First-principles data

Rb3Pd2H3 (space group I4/mmm) by DFT-r2SCAN → V/N 23 Å³/atom
FePbAs (space group Pmma) by DFT-r2SCAN → E_f 0.0 eV/atom
LiCdCl3 (space group R-3m) by DFT-HSE06 → calculated electronic band gap 4.2 eV
KNiO2 (space group P3121) by r2SCAN linear response → spin-wave velocity vsw from linear-response theory 95.1 km/s
LiCN (space group I4mm) by DFT-r2SCAN → V/N 13 Å³/atom; vs experiment: LiCN (Pnma): volume 17.69 Å³/atom (diffraction)
NiSnF6 (space group R-3) by r2SCAN+rVV10 → V/N 12 Å³/atom; vs experiment: volume 13.18 Å³/atom (diffraction)
Mn2ScNbO6 (space group R3) by DFT-r2SCAN → maximum on-site magnetic moment 4.09 μ_B, saturation magnetization 0.00 T, E(lowest non-FM order) − E(FM) -47 meV per magnetic atom
Sr2CoMoO6 (space group C2/m) by PBE+U → maximum on-site magnetic moment 2.58 μ_B, saturation magnetization 0.00 T, E(lowest non-FM order) − E(FM) -1 meV per magnetic atom
VMoF6 (space group R-3) by r2SCAN+U → net spin moment 0.6 Bohr magnetons per atom
Ba3Nb2O8 (space group R-3) by r2SCAN+rVV10 → mass per unit volume 5.41 g/cc, cohesive energy of the solid 6.51 eV/atom
rhombohedral BaTiO3 (space group R3m) by DFT-r2SCAN → mass per unit volume 5.94 g/cc, E_hull (compound itself excluded from the hull) -41 meV atom⁻¹, cohesive energy of the solid 6.46 eV/atom; vs experiment: BaTiO3 (phase not stated): density 5.9 g/cm³ (described as isotropic)
MnNbO4 (space group I-4m2) by DFT-r2SCAN → maximum on-site magnetic moment 1.84 μ_B, saturation magnetization 0.33 T